Calculated properties

With PET-MAD-S 1.6+D3(BJ) (machine-learned potential), we obtain for monoclinic C7H3F2Sb (P21/m, monoclinic) a volume per atom of 12.9 Å3/atom. Calculations on FeRh3 (P63/mmc) with PBEsol (remark: not the ground state) yield a volume per atom of 13.1 Å3/atom. With SOGGA, we obtain for Lu4AuCu2Ga (R-3m) a volume per atom of 19.7 Å3/atom. Calculations on tetragonal Ta6AgAu (P4/mmm, tetragonal) with r²SCAN yield a volume per atom of 17.8 Å3/atom. With PBEsol, we obtain for monoclinic Ni4Mo3WO16 (C2, monoclinic) a volume per atom of 10.3 Å3/atom. With HSE12, we obtain for hexagonal Sr2In (P-62m, hexagonal) a volume per atom of 40.8 Å3/atom. With GFN1-xTB (tight binding), we obtain for Rh a volume per atom of 14.2 Å3/atom. Measurements on it find a volume of 13.75 Å³/atom (diffraction). Calculations on AuSnBi (I4mm) with BEEF-vdW yield a volume per atom of 26.7 Å3/atom. With HSE06, we obtain for monoclinic MgCd2Sc6Ga3 (C2/m, monoclinic) a volume per atom of 20.4 Å3/atom. Calculations on tetragonal Hf2Ir3CuSi4 (P-4m2, tetragonal) with optB86b-vdW yield a volume per atom of 15.4 Å3/atom. Calculations on orthorhombic Zr2In (Cmcm, orthorhombic) with HSE06 yield a volume per atom of 22.5 Å3/atom. With PBEsol, we obtain for hexagonal YIn3C3 (P63/mmc, hexagonal) a volume per atom of 16.0 Å3/atom. With r²SCAN, we obtain for monoclinic Ag5Te2Se (C2/c, monoclinic) a volume per atom of 26.2 Å3/atom. With LDA, we obtain for Bi2TeI (R-3m) (-1.6% biaxial strain in the (0001) plane) a volume per atom of 35.4 Å3/atom. Calculations on rhombohedral Ag2Zn3Ga3 (R32, rhombohedral) with LDA yield a volume per atom of 15.2 Å3/atom. With PBEsol, we obtain for zeta-Ta4C3 (R-3m, rhombohedral) a volume per atom of 12.1 Å3/atom. With PBEsol, we obtain for orthorhombic HfIrNi (Cmcm, orthorhombic) a volume per atom of 15.4 Å3/atom. Calculations on tetragonal V2Pt3 (I4/mmm, tetragonal) with r²SCAN yield a volume per atom of 14.3 Å3/atom. Calculations on tetragonal VCr5Sn2 (P-4m2, tetragonal) with MACE-MPA-0 (machine-learned potential) yield a volume per atom of 14.1 Å3/atom. Calculations on triclinic C18H10Cl2O2S2 (P-1, triclinic) (at 3 GPa) with HSE06+D3 yield a volume per atom of 9.8 Å3/atom. When C18H10Cl2O2S2 (P-1) at ambient pressure is measured, the volume is 11.20 Å³/atom (130 K, diffraction). With TM, we obtain for orthorhombic Sc4S (Cmce, orthorhombic) a volume per atom of 22.8 Å3/atom. Calculations on PTeSe3 (P21/m) (at 6 GPa) with PBEsol yield a volume per atom of 20.6 Å3/atom. Calculations on rhombohedral ordered Mg0.25Hg0.75S (R3m, rhombohedral) with HSE06 yield a volume per atom of 25.2 Å3/atom. With r2SCAN+rVV10, we obtain for triclinic Zr2VCo2Cu (P-1, triclinic) a volume per atom of 14.3 Å3/atom.